Simulation summary

Formula, Space group, Case, Method, Remark, Calculated Eg^dir [eV], lab value
V2MnCoAs2, R3m, -4.5% biaxial strain parallel to (11-20), PBE+U, -, 0.556, -
MoSSe, -, "2D sheet, biaxial in-plane strain ε = -1%", PBE0@PBE, -, 3.023, -
ordered MoSe1.5Te0.5, Pmm2, -2.25% biaxial strain parallel to (010), HSE06@PBE, -, 1.171, "MoSe1.5Te0.5 (alloy, P63/mmc): optical gap = 1.42 eV (1 layer, photoluminescence peak)"
Ge3N4, P31c, -, GLLB-SC, -, 3.797, -
willemite-II Si3N4, -, at p = 6 GPa, MS2, -, 4.754, Si3N4 (Fd-3m) at ambient pressure: band gap = 5.05 eV
Ce2TiO6, P-3m1, -, GGA-PBEsol, -, 1.133, -
zinc-blende SnC, F-43m, -, revPBE, -, 0.833, -
ScAlO3, Cm, -2.4% strain applied along the [001] axis, GGA-PBEsol, -, 4.149, -
vacancy-ordered double perovskite Cs2HfCl6, -, -, HSE03, -, 5.360, "optical gap = 5.6 eV (powder, photoluminescence excitation maximum of the intrinsic 375 nm emission)"
Cd2SeTe, R3m, -1.5% biaxial strain in the (0001) plane, GGA-PBE, doubtful: the gap is so narrow that the bands may be crossed or inverted, 0.075, -
CdPbO2, P4mm, -, PBE0@PBE, -, 3.772, -
wurtzite InN, -, -, r2SCAN+rVV10, doubtful: the gap is so narrow that the bands may be crossed or inverted, 0.053, "band gap = 0.7 eV (wurtzite, 298 K, approximate)"
ScGa3B4O12, R32, -, HSE, -, 5.625, -
Sr2ZrPbO6, Fm-3m, -, HSE06@PBE, -, 4.433, -
Li2SbOF5, P31, -1.6% biaxial strain parallel to (0001), HSE06@PBE, -, 4.472, -
LaLuAl2O6, I-42m, +1.5% biaxial strain parallel to (001), GGA-PBE, -, 4.042, -
Al3PAsSb, Cm, -, PBE+D3(BJ), -, 0.901, -
In3AlSb4, R3m, -, r²SCAN, -, 0.210, -
CaMgZn4As4, P2/m, "-3.6% equibiaxial strain in (001), other strain components zero", HSE, -, 1.203, -
ordered AlP0.5Sb0.5, P3m1, -, GW (G₀W₀@PBE), -, 1.064, -
SnGe2SiO8, Imm2, at 8 GPa, HSE06@PBE, -, 4.123, -
Zn2As2O7, C2/m, +2% biaxial strain parallel to (010), HSE06@PBE, -, 4.347, -
BiSb3Se2Te4, -, 2D sheet, HSE, -, 1.329, -
Na3PaF8, I4/mmm, -, GGA-PBEsol, -, 4.483, -
Pb2ZrTiO6, I4mm, -, HSE, -, 3.808, -
rutile TiO2, -, -0.5% biaxial strain parallel to (001), GW (G₀W₀@PBEsol), -, 3.268, "unstrained TiO2 (rutile, P42/mnm): smallest direct gap = 3.2 eV"
14H-SiC, -, -, PBE0@PBE, -, 4.622, "SiC (cubic, F-43m): smallest direct gap = 6.0 eV (300 K)"
GaS, P63mc, +2.25% [1-100]/[11-20] shear strain, PBE+D3(BJ), -, 1.620, "unstrained GaS (hexagonal, P63/mmc): smallest direct gap = 3.05 eV"
Cd3SeTe2, P3m1, -, RPBE, -, 0.499, -
ScIn2BN4, P3m1, -, r²SCAN, -, 0.971, -
ordered Ge0.125Si0.875C, P3m1, +2% strain applied along the [0001] axis, GGA-PBEsol, -, 3.173, -
Zr2SiN4, Pm, -, HSE06@PBE, -, 3.275, -